HSE06 hybrid DFT run on spinel sodium tungstate finished: theoretical band gap = 6.7 eV
HSE06+D3(BJ) run on InSbSSe₂ (P3m1), +4.5% shear strain between [11-20] and [1-100] finished: theoretical band gap = 0.7 eV
r2SCAN+rVV10 run on PbSi₇C₈ (P4̄m2) finished: theoretical band gap = 0.9 eV
SCAN0 run on Al₃P₂Sb (I4̄m2), +2% uniaxial strain along [001], other dimensions held finished: theoretical band gap = 2.3 eV
B3LYP run on Al₂In₃P₂As₃ (R3m) finished: theoretical band gap = 1.2 eV
HSE06 hybrid DFT run on CoPtHf₄ (P4/mmm) finished: theoretical band gap = 0.0 eV
PBEsol0 run on BaZrP2O8 (P-3m1) finished: theoretical band gap = 6.5 eV
TM run on kesterite copper zinc germanium selenide finished: theoretical band gap = 0.2 eV; vs expt.: band gap 1.38 eV (powder, diffuse reflectance)
TASK run on CaTlSbBr2F4 (C2) finished: theoretical band gap = 4.0 eV
GW (G0W0 from HSE06) run on MoWS₄ (R3m) finished: theoretical band gap = 1.7 eV; vs expt.: Mo0.5W0.5S2 (R3m): band gap 2.2 eV (nanostructure, 1 layer, 295 K, scanning tunnelling spectroscopy)
LDA (VWN) run on RuCu2Al (F-43m) finished: theoretical band gap = 0.0 eV
DFT (PBEsol) run on Cd₂Ir (Fm3̄m) finished: theoretical band gap = 0.0 eV